Crystal, Symmetry, System, Functional, Remark, Result, experiment
GeSiCSn, P3m1, -, HSE06, -, N(E) within ~0.2 eV of EF 0.016 states/eV per atom, -
InAs, I4/m, -, GGA-PBEsol, without LO-TO splitting, highest phonon wavenumber at q = 0 (without LO–TO splitting) 164 cm⁻¹, "InAs (F-43m): highest zone-centre phonon = 215 cm⁻¹ (polycrystal, far-infrared reflectivity)"
Sc4GeSe2O, P2/m, -, GGA-PBEsol, -, E_form -1.69 eV atom⁻¹, -
Ti2Au3, P4/nmm, -, GGA-PBEsol, without LO-TO splitting, highest phonon wavenumber at q = 0 (without LO–TO splitting) 289 cm⁻¹, -
BeZn3S4, P-43m, -, PET-OMat-S (machine-learned potential), -, bulk modulus 74 GPa, -
Pt3RhCu2Al6, I4mm, "+2% biaxial strain in the (001) plane, other dimensions held", HSE06, -, N(E) within ~0.4 eV of EF 0.277 states/eV per atom; strain energy per atom 11.83 meV atom⁻¹; avg. in-plane stress (+ = tension) 6.569 GPa, -
V5Si, Cmmm, -, PET-OMat-S (machine-learned potential), -, bulk modulus 184 GPa, -
YNiB2, Amm2, +2.25% uniaxial strain along [100], HSEsol, -, N(E) within ~0.2 eV of EF 0.342 states/eV per atom; avg. Fermi velocity vF 4.019 10⁵ m/s; strain energy per atom 3.870 meV atom⁻¹; stress along the uniaxial loading direction (positive for tension) 4.085 GPa, -
Ir3WO8, Immm, -, GGA-PBEsol, -, wavenumber of the lowest-lying optical phonon at the Brillouin zone centre (negative if imaginary) 125.6 cm⁻¹, -
Sn5S2Se2Te, R3m, -, revTPSS, doubtful: it includes the strain energy of another functional's geometry, E_form -0.43 eV atom⁻¹, -
NaCa2PO, P4/mmm, -, GGA-PBEsol, -, theoretical band gap 0.91 eV, -
NaCd2GaSe4, Pmn21, -, GGA-PBEsol, -, transverse sound velocity vt of the polycrystalline aggregate 1.593 km s⁻¹; Debye characteristic temperature from elastic data 176.9 K, -
Ga3AlAsN3, Pm, -, HSE06, -, E_form -0.36 eV atom⁻¹, -
Ba2RuInO6, Fm-3m, +1.5% biaxial strain in the (111) plane, HSE06, not the ground state; without LO-TO splitting, highest phonon wavenumber at q = 0 (without LO–TO splitting) 762 cm⁻¹, -
ZrCu2Zn, Fm-3m, -, r²SCAN, -, N(E) within ~0.2 eV of EF 0.324 states/eV per atom; avg. Fermi velocity vF 5.898 10⁵ m/s; isotropically averaged Drude plasma energy 4.425 eV; orientation-averaged ρλ product 15.37 10⁻¹⁶ Ω m², -
RbCaAuS2, Cmme, -, r2SCAN+SOC, -, average volume per atom 29.7 A^3/atom, -
In3Se2S2, C2/m, "-4.5% biaxial strain in the (001) plane, other dimensions held", GGA-PBEsol, -, N(E) within ~0.2 eV of EF 0.171 states/eV per atom; strain energy per atom 41.76 meV atom⁻¹; avg. in-plane stress (+ = tension) -7.280 GPa, -
Zn5CdS2Se4, P1, -, MACE-MPA-0 (machine-learned potential), -, average volume per atom 23.5 A^3/atom, -
In2MnHgF6, Fm-3m, -, GGA-PBEsol, -, magnetic moment 0.30 μ_B/atom, -
Pb5Si3, Amm2, -, PET-OMAD-S (machine-learned potential), without LO-TO splitting, highest phonon wavenumber at q = 0 (without LO–TO splitting) 439 cm⁻¹, -
InGa2Te2, R3m, -, LDA, -, average volume per atom 25.3 A^3/atom, -
TaAu, P4/mmm, -, PET-OMat-S (machine-learned potential), -, highest zone-center phonon frequency of the computed cell 151.8 cm⁻¹, -
WRu5Al4, P4/mmm, -, GGA-PBEsol, -, N(E) within ~0.2 eV of EF 0.695 states/eV per atom; Voigt–Reuss–Hill shear modulus 112.4 GPa; polycrystalline Young's modulus (Hill) 290.9 GPa; C11 342.3 GPa; C12 169.3 GPa; C13 186.8 GPa, -
V2Ru, P4/mmm, -, GAM, -, E_form -0.26 eV atom⁻¹, -